monoclinic C20H8Se2 (space group P21/c) was studied in HSE06+D3, where its calculated band gap equals 2.57 eV.
monoclinic Cd4HgS4Te (space group Cm) (+1.6% (001) biaxial strain, out-of-plane dimension fixed) was studied in SevenNet-0+D3(BJ) (machine-learned potential), where its energy relative to the unstrained cell equals 4.705 meV/atom and its mean in-plane stress, positive in tension equals 1.674 GPa.
Within DFT-PBEsol, La2CuP2O (space group C2/m) (-1.5% biaxial strain in the (001) plane) is found to have a volume of 19.1 Å³ per atom.
Within WC, Ta5AlC2 (space group P-6m2) (on the lattice of Hf5AlC2) is found to have a density of states within about 0.2 eV of the Fermi level of 0.733 states/eV per atom.
monoclinic C7F5N (space group Pc) was studied in G0W0+BSE, where its binding energy of the lowest direct exciton equals 2.266 eV, its energy of the lowest bright exciton equals 4.688 eV and its refractive index at 589 nm with excitons equals 1.618.
Within DFT (LDA), orthorhombic SnGe2SiO8 (space group Cmmm) (uniaxial ε_[010] = +1.6%, ε⊥ = 0) is found to have a mean electron mass of 0.25 electron masses.
Within MGGAC, hexagonal Cu4AlGaO7 (space group P63/mmc) is found to have a density of states within about 0.4 eV of the Fermi level of 0.471 states/eV per atom, a spin polarisation near the Fermi level of -84.63 % and a largest spin moment on one atom of 0.667 μB.
WCu4 (space group I4/m) was studied in SevenNet-l3i5 (machine-learned potential), where its elastic constant C44 equals 73.94 GPa, its Poisson's ratio (Hill average) equals 0.387, its longitudinal speed of sound in a polycrystal equals 4.591 km/s, its transverse speed of sound in a polycrystal equals 1.972 km/s and its elastic Debye temperature equals 284.9 K.
tetragonal CdHgSSe (space group I-4m2) was studied in PBEsol+D3 (remark: doubtful: it includes the strain energy of another functional's geometry), where its energy of formation equals -0.40 eV per atom.
Within PET-OMat-S (machine-learned potential), Fe3Ir2Pt4Ni3 (space group P2/m) is found to have a volume of 13.5 Å³ per atom.
rhombohedral LiVC2O6 (space group R-3) was studied in DFT-HSE06, where its largest spin moment on one atom equals 1.698 μB.
Within DFT-r2SCAN, hexagonal UFe3B2 (space group P6/mmm) (ε_biax = +4.5% in the (0001) plane) is found to have a volume of 11.1 Å³ per atom. In experiments on unstrained UFe3B2 (P6/mmm), the volume is 11.04 Å³/atom (diffraction).
Within r²SCAN+D3(BJ)-ATM, rhombohedral SrZnGe2O6 (space group R-3) is found to have a static permittivity of 9.7.
tetragonal Y2Ni4AlGe3 (space group P-4m2) ([100] axis strained uniaxially by -1.5%) was studied in DFT-PBEsol, where its volume equals 15.4 Å³ per atom.
Within PET-MAD-S 1.6+D3(BJ) (machine-learned potential), monoclinic ZrSn2S4Se2 (space group C2/m) (ε_biax = -1.5% in the (001) plane) is found to have an energy relative to the unstrained cell of 4.857 meV/atom and a mean in-plane stress, positive in tension of -2.180 GPa.
tetragonal NaAu2PO4 (space group I-42m) was studied in DFT-HSE06 (remark: doubtful: it includes the strain energy of another functional's geometry), where its energy of formation equals -1.20 eV per atom.
Pd7Co (space group I4/mmm) was studied in DFT-PBEsol (remark: not the ground state), where its net moment equals 0.00 μB per atom.
monoclinic Sr2Pb3O8 (space group C2/m) (lattice parameters set to Sr2Sn3O8 values) was studied in evGW@r²SCAN, where its calculated smallest direct gap equals 3.751 eV.
trigonal HfNbSe3Te (space group P3m1) was studied in rVV10, where its density equals 6.895 g/cm³, its mean distance to the nearest neighbour equals 2.706 Å, its lattice constant a equals 3.716 Å, its lattice constant c equals 12.80 Å and its mean distance from the Nb site to its 6 nearest neighbours equals 2.755 Å.
orthorhombic CsPbBr3 ([001] axis strained uniaxially by -2%) was studied in MACE-MPA-0 (machine-learned potential), where its volume equals 40.6 Å³ per atom. Experiment gives unstrained CsPbBr3 (Pnma) a volume of 39.66 Å³/atom (293 K, diffraction).
Zr2MoSi2 (space group P4/mbm) was studied in BEEF-vdW, where its reflectance at 589 nm equals 54.52 %, its refractive index at 589 nm equals 3.716, its extinction coefficient at 589 nm equals 3.231, its refractive index at 193 nm equals 2.242 and its extinction coefficient at 193 nm equals 2.552.
rhombohedral Y2Zn17 (space group R-3m) was studied in optB86b-vdW, where its density of states within about 0.4 eV of the Fermi level equals 0.248 states/eV per atom.
Hf5TaAg2 (space group P-4m2) (+2.4% uniaxial strain along [001]) was studied in DFT-HSE06, where its calculated band gap equals 0.00 eV.
Within DFT-r2SCAN, trigonal Ga6P2AsSb3 (space group P3m1) (ε_biax = +1% in the (0001) plane) is found to have a lattice constant a of 4.169 Å, a lattice constant c of 20.15 Å, a density of 5.040 g/cm³, a mean distance to the nearest neighbour of 2.479 Å, a shortest distance from Ga to its first shell of neighbours of 2.354 Å and a longest distance from Ga to its first shell of neighbours of 2.661 Å.
MgZnSSe (space group P63mc) was studied in DFT-HSE06, where its volume equals 22.9 Å³ per atom.
CaCuTe2 (space group P4/mmm) was studied in WC, where its energy of formation equals -0.55 eV per atom.
orthorhombic KAlO2 (space group Pbca) (+1.6% (001) biaxial strain, out-of-plane dimension fixed) was studied in DFT-r2SCAN, where its mean electronic relative permittivity equals 2.569 and its long-wavelength refractive index (mean over directions) equals 1.603. When unstrained KAlO2 (Pbca) is measured, the refractive index is 1.603 (at 589 nm).
Within r²SCAN+rVV10, trigonal Ge2Bi2S5 (space group P3m1) (ordered P3m1 structure with 21% unlike-atom pairs) is found to have an energy of formation of -0.29 eV per atom.
PuGa (space group Pm-3m) was studied in DFT-r2SCAN, where its volume equals 22.8 Å³ per atom.
tetragonal BaSrCo4P8 (space group P4/mmm) (ε_biax = +1% in the (001) plane) was studied in optB86b-vdW, where its volume equals 17.1 Å³ per atom.
rhombohedral CdIn2S4 (space group R-3m) was studied in HSE06+D3, where its density equals 5.102 g/cm³, its mean distance to the nearest neighbour equals 2.589 Å, its lattice constant a equals 3.804 Å, its lattice constant c equals 36.64 Å and its mean distance from the In site to its 6 nearest neighbours equals 2.662 Å. In experiments on CdIn2S4 (Fd-3m), the density is 5 g/cm³.
Hf2Ge (space group I4/mcm) (-3% uniaxial strain along [110]) was studied in DFT-r2SCAN, where its volume equals 18.9 Å³ per atom.